Calculated properties

* CuHfNiO4 in P-1: r2SCAN+U V/N 10.9 Å³/atom
* Ge2SbSn in C2/m: r2SCAN+rVV10 mass per unit volume 6.23 g cm⁻³, E_compound − E_competing phases 48 meV per atom, E_coh 3.55 eV atom⁻¹, N(EF) 0.25 per eV per atom
* Nd2ZnIrO6 in P21/c: r²SCAN bulk modulus 182 GPa
* Bi5Ge4Hf in Pm: r2SCAN+rVV10 E_form -0.05 eV atom⁻¹
* ordered Hg0.25Cd0.75Te in Pmn21: r2SCAN+rVV10 mass per unit volume 6.27 g cm⁻³, E_compound − E_competing phases 7 meV per atom, E_coh 2.25 eV atom⁻¹
* HgNi3O4 in P63/mmc: spin-polarised G0W0@HSE06 energy of the lowest unoccupied d state relative to the CBM (G0W0 on HSE06) 3.66 eV
* B2Ba2O6Sr in C2/m, (0 0 1) surface: r²SCAN surface energy σ 0.45 J/m2
* vanadium(III) oxyfluoride in Pmn21: r2SCAN+U E_form -2.85 eV atom⁻¹
* B2HfRu in Pnma: r²SCAN computed band gap Eg 0.00 eV
* MgMnSe6Ta2 in P21/m: r2SCAN+rVV10 mass per unit volume 7.10 g cm⁻³, E_compound − E_competing phases 39 meV per atom, E_coh 4.82 eV atom⁻¹, N(EF) 0.24 per eV per atom
* ScS2 in P2: r2SCAN+rVV10 net magnetization 0.00 μ_B/atom
* ThCr2Si2-type As2BaCo2, double counting: fixed, bands: r2scan, kelvin: 600: r2SCAN+DMFT at 600 K with a fixed double counting, paramagnetic energy gap from paramagnetic DMFT 0.0 eV [expt.: As2BaCo2 (I4/mmm): band gap = 0 eV (a metal, no gap)]
* BaI6Ru in P-31m: r²SCAN (remark: the magnetic order is undecided) net magnetization 0.25 μ_B/atom
* BFe6Si in P21/m, (1 0 0) surface: r²SCAN surface energy σ 2.16 J/m2
* CaHgSn in Pnma: r2SCAN+rVV10 mass per unit volume 7.62 g cm⁻³, E_coh 2.71 eV atom⁻¹, N(EF) 0.28 per eV per atom
* LiMnOs3 in Pbcm: r²SCAN mass per unit volume 14.02 g cm⁻³, E_compound − E_competing phases 60 meV per atom, E_coh 5.82 eV atom⁻¹, N(EF) 0.56 per eV per atom
* AlBa2ClO7Si2 in P4bm: HSE HSE06 Young's modulus 145 GPa, shear modulus μ 57.6 GPa, bulk modulus calculated with the HSE06 hybrid functional 102 GPa, Poisson's ratio ν (polycrystalline) 0.262
* CsNaPdTe2 in Cmc21: r2SCAN+rVV10 bulk modulus 20 GPa
* Al2NbVTe6 in P1: r2SCAN+rVV10 net magnetization 0.08 μ_B/atom
* MnVBO4 in Pnma: HSE (remark: the magnetic order is undecided) highest magnetic moment on any atom 4.14 μ_B, μ0M 0.00 T, magnetic energy difference ΔE = E_other − EFM (lowest-energy other order) -42 meV per magnetic atom
* ZrTi3CrMn3Fe4 in Pm: r²SCAN E_form -0.13 eV atom⁻¹
* tetragonal molybdenum nickel boride, (1 0 0) surface, no spin: r²SCAN surface energy σ 3.17 J/m2
* AgAlO6Ti2 in Pbam: r²SCAN E_form -2.77 eV atom⁻¹
* Ni2C in P-3m1: r²SCAN E_form 0.03 eV atom⁻¹
* Cu4Nb in P63/mmc: r²SCAN E_form 0.20 eV atom⁻¹
* AuScSi in P63/mmc: r²SCAN net magnetization 0.00 μ_B/atom
* AlPO4 in I-4: HSE computed band gap Eg 7.46 eV [expt.: AlPO4 (phase not stated): optical gap = 8.1 eV]
* GeLaPd in Pnma: r²SCAN net magnetization 0.00 μ_B/atom
* Ba3LiNb4O15Ru in Pmc21, (0 1 1) surface: r²SCAN surface energy σ 1.04 J/m2
* MnRu3Si4 in P1: r²SCAN V/N 12.9 Å³/atom
* OSe2Ti2 in I4/mmm: r2SCAN+rVV10 V/N 19.2 Å³/atom
* CuO10Zn9 in Cm: r2SCAN+U+rVV10 mass per unit volume 5.77 g cm⁻³, E_compound − E_competing phases 38 meV per atom